Simulation summary

| Compound | Space group | System | Method | Remark | Result | lab value |
|---|---|---|---|---|---|---|
| ZnAl2Se2S2 | C2 | (110) surface | r2SCAN | may be polar | surface energy 0.56 J/m2 | - |
| Gd1 Hg5 | P$\bar{6}$2m | - | r2SCAN | - | magnetic moment 0.00 μB/atom | - |
| Cd2 Ge1 P4 Sn1 | I$\bar{4}$ | - | HSE06 | - | formation energy -0.16 eV/atom | - |
| Ag2BiO3 | Pnn2 | - | HSE06 | - | calculated band gap 1.65 eV | optical gap 1.25 eV (roughly, at an unstated temperature, by spectroscopic ellipsometry, on a polycrystal) |